DFT results

tetragonal Ir8Ni (I4/mmm, no. 139), -1.5% uniaxial strain along [100] | HSEsol+SOC | density of states within about 0.2 eV of the Fermi level: 0.848 states/eV per atom
2H delafossite copper gallium oxide | mBJ | theoretical smallest direct gap: 2.557 eV; vs experimental value: CuGaO2 (Pna21): band gap = 1.47 eV (powder, diffuse reflectance absorption edge)
MnPt2Al (Cmmm), +3% biaxial strain in the (010) plane | HSE06 hybrid DFT (remark: not the ground state) | density of states within about 0.2 eV of the Fermi level: 0.255 states/eV per atom | spin polarisation near the Fermi level: 16.27 % | largest spin moment on one atom: 4.343 μB
triclinic KAlSeS (P-1, no. 2), P-1 order with 43% unlike pairs | TM (remark: doubtful: it includes the strain energy of another functional's geometry) | formation energy: -1.2 eV/atom
IrAgCu2Al4 (P3m1) | MACE-MPA-0 (machine-learned potential) (remark: without LO-TO splitting) | highest zone-center phonon frequency: 341 cm-1
hexagonal Na3Ba3Sb2Bi (P-62m, no. 189) | HSE06 hybrid DFT | theoretical smallest direct gap: 1.256 eV | hole mass (harmonic mean over directions): 0.268 m_e
Sr2NCl (R-3m), on the lattice of Ca2NCl | r2SCAN meta-GGA | theoretical band gap: 1.7 eV
Ti5Pd2 (I4/mmm) | PET-OMat-S (machine-learned potential) | shear modulus (Hill average): 30.07 GPa | Young's modulus (Hill average): 83.08 GPa | elastic constant C11: 129.7 GPa | elastic constant C12: 116.3 GPa | elastic constant C13: 100.7 GPa | elastic constant C33: 157.4 GPa
rhombohedral BeZn6Se7 (R3m, no. 160) | HSE06 hybrid DFT | theoretical smallest direct gap: 2.548 eV | hole mass (harmonic mean over directions): 0.348 m_e | shear modulus (Hill average): 30.83 GPa | Young's modulus (Hill average): 79.74 GPa | elastic constant C11: 110.0 GPa | elastic constant C12: 43.41 GPa
triclinic C12H4N2Te2 (P-1, no. 2) | r2SCAN+D3(BJ) | mean electron effective mass: 1.93 m_e
hexagonal U2NiAgSn2 (P-6m2, no. 187) | AM05 | net magnetic moment: 0.8 μB/atom
MnPt3 (P63/mmc), on the lattice of MnFe3 | DFT (PBEsol) | mean distance to the nearest neighbour: 2.379 Å | mean distance from the Pt site to its 12 nearest neighbours: 2.423 Å
tetragonal UNi2P2 (I4/mmm, no. 139), +2.25% uniaxial strain along [110] | HSE06 hybrid DFT | theoretical band gap: 0.0 eV
Hf2MoSiC4 (P3m1) | vdW-DF3-opt2 | volume: 14 Å³/atom
cubic Y2V2O7 (Fd-3m, no. 227), at 6 GPa | DFT (PBEsol) | volume: 11 Å³/atom
tetragonal yttrium fluorosulfide | DFT-LDA | bulk modulus: 126 GPa
tetragonal CuAg4Zn4 (I4/mmm, no. 139), on the lattice of AuAg4Zn4 | HSE06 hybrid DFT | density of states within about 0.2 eV of the Fermi level: 0.261 states/eV per atom
tetragonal IrTi4Al5 (P4/mmm, no. 123) | HISS | bulk modulus: 140 GPa
monoclinic C12H6Se6 (C2/c, no. 15), at 8 GPa | HSE06+D3(BJ) (remark: doubtful: the cell isn't fully relaxed) | volume: 11 Å³/atom; vs experimental value: C12H6Se6 (C2/c) at ambient pressure: volume = 16.01 Å³/atom (295 K, diffraction)
tetragonal Ti2VPtN (P4/mmm, no. 123) | PET-OMAD-S (machine-learned potential) | lowest optical phonon at the zone centre (negative if imaginary): 132.9 cm⁻¹
orthorhombic AgHS (Pmc2_1, no. 26) | evGW0@r2SCAN | theoretical smallest direct gap: 2.438 eV
La2Zn5Sn3 (P-4m2) | SOGGA | volume: 22 Å³/atom
orthorhombic ordered Cd0.5Mg0.5S0.5Se0.5 (Pmm2, no. 25) | HSE06 hybrid DFT | theoretical smallest direct gap: 2.506 eV
orthorhombic V2WSi6 (C222, no. 21) | r2SCAN meta-GGA | volume: 13 Å³/atom